First-principles data

[r2SCAN+U] V3O4F (space group Cc, no. 9): total magnetic moment per atom = 0.00 Bohr magnetons per atom
[r²SCAN] AuCuRb2Se2 (space group P2/m, no. 10): ρ = 5.27 g cm⁻³, cohesion energy = 3.15 eV per atom
[GGA-PBE] MnCrAs (space group P4/nmm, no. 129): E_f = -0.10 eV per atom
[r2SCAN, harmonic] HoAl2 (space group Fd-3m), element: Al: min. optical phonon freq. at Γ (DFT-r2SCAN, neg. if imag.) = 119 cm⁻¹, frequency of the top phonon branch at Γ at the r2SCAN level, ignoring LO-TO splitting = 405 cm⁻¹, lowest wavenumber of the cell-doubling phonons calculated with r2SCAN (negative if imaginary) = 86 cm⁻¹, largest-magnitude imaginary frequency in the r2SCAN phonon spectrum (shown as negative, 0 if none) = 0 cm⁻¹, highest lattice vibrational frequency from the r2SCAN meta-GGA = 405 cm⁻¹, ⟨ωph⟩ (r2SCAN) = 200 cm⁻¹
[r²SCAN] Ni2KS2 (space group I4/mmm, no. 139) (remark: the magnetic order is undecided): total magnetic moment per atom = 0.56 Bohr magnetons per atom
[HSE] anti-PbCl2-type dirubidium telluride: calculated lowest direct bandgap = 2.60 eV
[GGA-PBEsol] Sm2Sr5O8 (space group P-3m1, no. 164), compare: mixture (remark: 4f levels left out): GGA-PBEsol atomic volume = 17.20 Å3/atom, PBEsol formation enthalpy ΔHf at 0 K = -2.953 eV per atom
[r²SCAN] Al3Ag4Cu2Li3 (space group I4/mmm, no. 139): ρ = 6.30 g cm⁻³, ΔE vs. competing phases = 11 meV per atom, cohesion energy = 3.11 eV per atom, electronic density of states at the Fermi level N(EF) = 0.27 per eV per atom
[RPBE against the same mixture] LiH6AsO6 (space group R3), compare: mixture: E_RPBE(compound) − E_RPBE(competing-phase mixture) = 51 meV per atom
[r2SCAN+U] RbTiF5 (space group Imma): calculated lowest direct bandgap = 5.26 eV
[r²SCAN] Ti6Ni7Al16 (space group Fm-3m): total magnetic moment per atom = 0.00 Bohr magnetons per atom
[derived from G₀W₀@HSE06] Sn2Cs3HO3 (space group P-3m1, no. 164), start: HSE06: Eg(G0W0) − Eg(HSE06) = 1.02 eV
[GGA-PBE] ReNb (space group Pm-3m, no. 221): ρ = 14.13 g cm⁻³, ΔE vs. competing phases = -140 meV per atom, cohesion energy = 7.70 eV per atom, electronic density of states at the Fermi level N(EF) = 0.26 per eV per atom [measured: Nb0.5Re0.5 (alloy, σ, P42/mnm): density 14.4 g/cm³]
[r²SCAN] Cs2Mg4GeSb2 (space group I4/mmm): shear modulus of elasticity = 18 GPa, E-modulus = 42 GPa
[r2SCAN+rVV10] CuAgC6I2 (space group R3m): total magnetic moment per atom = 0.00 Bohr magnetons per atom
[r²SCAN] BiY4O4Br (space group Imma, no. 74): E_f = -3.14 eV per atom
[r²SCAN] BaO2H2(O2) (space group P-1): total magnetic moment per atom = 0.00 Bohr magnetons per atom
[r²SCAN] CrNaK2As2 (space group C2/m, no. 12): maximum local magnetic moment = 3.13 Bohr magnetons, magnetic polarization J = 0.20 T, abs((N_↑ − N_↓)/(N_↑ + N_↓)) at EF = 100 %, lowest energy among non-FM spin configurations, referenced to FM = 6 meV per magnetic atom
[r2SCAN+rVV10] TaRbSe3 (space group Cmc2_1, no. 36): average volume per atom = 28.4 Å3/atom
[HSE] K3VO4 (tripotassium orthovanadate) (space group I-42m, no. 121): calculated bandgap = 5.19 eV
[GGA-PBE] MgCu4In (space group F-43m): E_f = -0.11 eV per atom
[r²SCAN] MgCu2-type Al2Eu: bulk modulus K = 61 GPa
[r2SCAN+rVV10] HBO2 (metaboric acid) (space group P4_1, no. 76): calculated bandgap = 7.29 eV
[r2SCAN+rVV10] β-MgCl2 (space group P-3m1): average volume per atom = 22.1 Å3/atom [measured: volume 22.68 Å³/atom (diffraction)]
[r2SCAN+rVV10] NiSBr (space group Pmmn, no. 59): average volume per atom = 19.9 Å3/atom
[HSE] SrWO4 (space group I-42m): average volume per atom = 16.5 Å3/atom
[r2SCAN+rVV10] KVF6 (space group R-3): E_f = -3.12 eV per atom
[r²SCAN] MgMnPd2Te2 (space group P-4m2): maximum local magnetic moment = 4.36 Bohr magnetons, magnetic polarization J = 0.00 T, abs((N_↑ − N_↓)/(N_↑ + N_↓)) at EF = 0.0 %, lowest energy among non-FM spin configurations, referenced to FM = -6 meV per magnetic atom
[r2SCAN+rVV10] W2O3Cl4 (space group C2/m, no. 12): bulk modulus K = 41 GPa
[r2SCAN+U] TiNiMgO4 (space group Imma, no. 74): ρ = 4.35 g cm⁻³, ΔE vs. competing phases = 100 meV per atom
[r2SCAN+U] MnO(OH)2 (manganous acid) (space group Cc, no. 9): maximum local magnetic moment = 2.58 Bohr magnetons, magnetic polarization J = 0.00 T, lowest energy among non-FM spin configurations, referenced to FM = -4 meV per magnetic atom
[a learned potential, which relaxed it where DFT didn't] Mn2Cs3F9 (space group P1, no. 1): V (MLIP-relaxed) = 18.59 Å3/atom, ML-potential formation energy at its own relaxed geometry = -2.916 eV per atom, distance to the convex hull for the structure optimised solely with a machine-learnt potential = 48 meV per atom